Calculated properties

| compound | space group | theory | remark | formation energy per atom [eV/atom] | measured |
|---|---|---|---|---|---|
| CaAlGa<sub>3</sub>O<sub>7</sub> | P1 | r2SCAN+D3(BJ)-ATM | doubtful: it includes the strain energy of another functional's geometry | -2.58 | - |
| TiIrRhIn | I-4m2 | r²SCAN | - | -0.73 | - |
| Ti2Cu2Si2AsP | P4mm | r²SCAN | - | -0.57 | - |
| Ba<sub>4</sub>AsSe<sub>2</sub>Br | P2/m | LDA | doubtful: it includes the strain energy of another functional's geometry | -1.86 | - |
| Pb<sub>7</sub>S<sub>2</sub>Se<sub>2</sub>Te<sub>3</sub> | C2/m | r²SCAN | - | -0.59 | - |
| AuSn | Pnma | HSE06 | - | -0.10 | AuSn (P63/mmc): formation enthalpy = -30.5 kJ/mol (at 273 K, by metal solution calorimetry) |
| VZn<sub>2</sub> | P6/mmm | LDA | not the ground state; doubtful | 0.06 | - |
| Sn2Si8GeC | Cm | HSE06 | - | 0.20 | - |
| Sc<sub>2</sub>OS<sub>2</sub> | Cmc2<sub>1</sub> | r2SCAN+D3(BJ) | - | -2.76 | - |
| Sc<sub>3</sub>HfN<sub>4</sub> | Cmmm | PBEsol | - | -2.10 | - |
| W<sub>4</sub>C<sub>3</sub> | I4/mmm | MS1 | doubtful: it includes the strain energy of another functional's geometry | 0.28 | - |
| Ba2SiS4 | P21/m | MS1 | - | -1.79 | - |
| HgCdSn<sub>2</sub>Sb<sub>4</sub> | I-4 | r²SCAN | - | -0.04 | - |
| CaCu<sub>2</sub>As<sub>2</sub> | P-3m1 | HSE06 | - | -0.44 | - |
| PtRu3 | Pm-3m | r²SCAN | - | 0.06 | - |
| ordered In<sub>0.2</sub>Ga<sub>0.8</sub>Sb | I-4m2 | PBEsol | - | -0.10 | - |
| Al<sub>6</sub>As<sub>5</sub>Sb | P-4m2 | HSE06 | doubtful: it includes the strain energy of another functional's geometry | -0.55 | - |
| Li<sub>2</sub>Ca<sub>4</sub>PNSe<sub>2</sub> | I4/mmm | PBEsol | - | -1.21 | - |
| TaMn<sub>3</sub>Ge<sub>2</sub>C<sub>2</sub> | P3m1 | BEEF-vdW | - | -0.16 | - |
| IrIn<sub>2</sub> | I4/mcm | vdW-DF-cx | - | -0.14 | - |
| MgSiF<sub>6</sub> | Fm-3m | LDA | - | -3.60 | - |
| In2PBi | I-42d | LDA | - | -0.08 | - |
| monoclinic Ga2S3 | Cc | BEEF-vdW | - | -0.74 | formation enthalpy = -516.3 kJ/mol (298 K) |
| Y<sub>2</sub>ZnTiO<sub>6</sub> | R-3 | LDA | - | -3.35 | - |
| ordered Hg<sub>0.4</sub>Mg<sub>0.6</sub>S | R3m | PET-OMat-S (machine-learned potential) | - | -0.89 | - |
| La4RuIrAg2 | Pm | r²SCAN | - | -0.47 | - |
| ordered Sc<sub>0.8</sub>Al<sub>0.2</sub>N | I4/m | r2SCAN+rVV10 | - | -2.04 | - |
| ordered Sn<sub>0.3</sub>Ge<sub>0.7</sub> | R3m | PBEsol | - | 0.07 | - |
| MnInNO | Pmc2<sub>1</sub> | HSE06 | not the ground state | -0.79 | - |
| Mo<sub>3</sub>B<sub>2</sub> | P4/mbm | SevenNet-0 (machine-learned potential) | - | -0.48 | - |
| ZrNiAgAl | P-3m1 | r²SCAN | - | -0.38 | - |
| Cu2InCoSe4 | I-42m | PET-OMat-S (machine-learned potential) | - | -0.28 | - |